Calculated properties

| formula | space group | system | functional | remark | computed energy band gap [eV] | experiment |
|---|---|---|---|---|---|---|
| ZrAgZnC2 | I-4m2 | -2.4% biaxial strain in the (001) plane | DFT-PBE | - | 0.00 | - |
| RuV3O8 | Cmmm | -1% uniaxial strain along [001] | DFT-PBE | doubtful | 0.00 | - |
| MoSe3 | P21/m | - | rVV10 | doubtful: the gap is so narrow that the bands may be crossed or inverted | 0.03 | - |
| AlB2N2P | Imm2 | -3.6% biaxial strain in the (001) plane, other dimensions held | DFT-PBEsol | - | 0.00 | - |
| TiSiC₂ | No. 160 | - | GW (G0W0@PBE) | - | 1.75 | - |
| Sr₂TiSnO₆ | No. 123 | - | DFT-PBE | - | 2.90 | - |
| antimony telluride | No. 15 | at 2 GPa | PBE+D3(BJ) | - | 0.00 | Sb2Te3 (rhombohedral, R-3m) at ambient pressure: band gap = 0.3 eV |
| Rb₃Cl₂I | No. 187 | with the lattice vectors of K₃Cl₂I | HSE06@PBE | - | 4.77 | - |
| BeZnS₂ | No. 122 | - | PBE0@PBE | - | 4.88 | - |
| bismuth selenobromide | No. 62 | - | PBE0@PBE | - | 2.72 | band gap = 1.5 eV (experimental value quoted from Springer Materials) |
| CaTlGaN₂ | No. 8 | - | HSE06@PBE | - | 1.06 | - |
| Ta₂AsP | No. 44 | - | RPBE | - | 0.00 | - |
| AgBiO₂ | No. 26 | - | DFT-PBE | - | 0.85 | - |
| CdTaSbO₆ | No. 216 | - | HSE03 | - | 1.60 | - |
| InGaAl₂O₆ | No. 146 | ordering with R3 symmetry, 62% of pairs unlike | DFT-r2SCAN | - | 3.90 | - |
| ZrPdS4 | P2/m | +2.4% biaxial strain in the (100) plane, other dimensions held | rVV10 | doubtful: the gap is so narrow that the bands may be crossed or inverted | 0.03 | - |
| YAl₇N₈ | No. 123 | - | HSE06@PBE | - | 1.68 | - |
| Cd₂HgZnS₄ | No. 156 | ordering with P3m1 symmetry, 30% of pairs unlike | HSE06@PBE | - | 1.55 | - |
| strontium zirconate | No. 62 | - | LAK | - | 4.46 | - |
| VW₃Ge₄Si₄ | No. 44 | - | revTPSS | - | 0.00 | - |
| Cd2ZnS2Se | P3m1 | - | HSE06@PBE | - | 1.43 | - |
| Ba₂PbTiO₆ | No. 123 | at 8 GPa | BLYP | - | 0.37 | - |
| CoRu | No. 123 | - | DFT-r2SCAN | - | 0.00 | - |
| VOBrI | - | 2D slab, with the lattice vectors of NbOBrI | DFT-HSE06 | - | 2.17 | - |
| NaYC₂O₆ | No. 5 | under uniaxial strain of -0.8% in the [100] direction | DFT-PBE | - | 4.68 | - |
| Zr₃Si₃N₈ | No. 166 | - | HSE06@PBE | - | 2.36 | - |
| gamma-GaSe | R3m | +2% biaxial strain in the (0001) plane | PBE+D3(BJ) | - | 0.33 | unstrained GaSe (R3m): band gap = 2.0 eV |
| TiSTe | - | sheet, -0.75% uniaxial strain in its plane, at right angles to a shortest lattice vector | rSCAN | - | 0.00 | - |
| GST124 | - | 2D slab, ε = +4% along the shortest lattice translation, zero transverse strain | DFT-HSE06 | doubtful: the step to a band edge, which was taken from another method's bands, may not hold here | 0.28 | - |
| AlBN₂ | No. 160 | - | HSE06@PBE | - | 4.43 | - |
| antifluorite potassium oxide | - | under uniaxial strain of +0.8% in the [111] direction | PBE0@PBE | - | 4.07 | - |
| Al₂TeSe | No. 160 | - | HSEsol | - | 1.55 | - |